Simulation summary

palmierite-type Sr3V2O8, biaxially strained by +1.5% in the (0001) plane by DFT (PBEsol) => volume per atom 14.2 A^3/atom [measured: unstrained Sr3V2O8 (R-3m): volume 14.10 Å³/atom (diffraction)]
Cs2CoSeSF (Cm, No. 8) by r2SCAN+rVV10 => volume per atom 22.8 A^3/atom
Ga4Al3InAs6Sb2 (Cm, No. 8), uniaxial strain ∥ [100]: +2.4% by DFT (r2SCAN) => volume per atom 25.3 A^3/atom
In4B2P3As3 (P3m1, No. 156) by DFT (PBEsol) => volume per atom 21.8 A^3/atom